We ran r²SCAN+U on double perovskite Ca2FeWO6 (P21/c) and found that its rigidity modulus is 65 GPa and its Young modulus is 171 GPa. When Ti₄C₃O (R3̄m) is calculated with r²SCAN, the rigidity modulus is 163 GPa and the Young modulus is 400 GPa. When Ga₂GeS (I4̄2d) is calculated with r²SCAN, the rigidity modulus is 38 GPa and the Young modulus is 96 GPa. We ran r²SCAN on Zn₃SeS₂ (Cc) and found that its rigidity modulus is 34 GPa and its Young modulus is 88 GPa. We ran r²SCAN on Mg3IrO6 (R-3) and found that its rigidity modulus is 70 GPa and its Young modulus is 180 GPa. When CaTiGeO5 (C2/c) is calculated with r²SCAN, the rigidity modulus is 37 GPa and the Young modulus is 101 GPa. We ran r²SCAN on PdMgTe (F4̄3m) and found that its rigidity modulus is 24 GPa and its Young modulus is 66 GPa. We ran r²SCAN on C16 NiZr₂ (I4/mcm) and found that its rigidity modulus is 18 GPa and its Young modulus is 52 GPa. In experiments on NiZr2 (I4/mcm), the Young's modulus is 76.82 GPa (polycrystal, film, nanoindentation). When GaMgAgTe₃ (Cm) is calculated with r²SCAN, the rigidity modulus is 15 GPa and the Young modulus is 40 GPa. We ran r²SCAN+U on V₃TiO₉ (C2/m) and found that its rigidity modulus is 53.3 GPa and its Young modulus is 142 GPa. We ran r²SCAN on CoHf₅ (Cmcm) and found that its rigidity modulus is 50 GPa and its Young modulus is 132 GPa. When Y₂OS₂ (C2/m) is calculated with r²SCAN, the rigidity modulus is 31 GPa and the Young modulus is 82 GPa.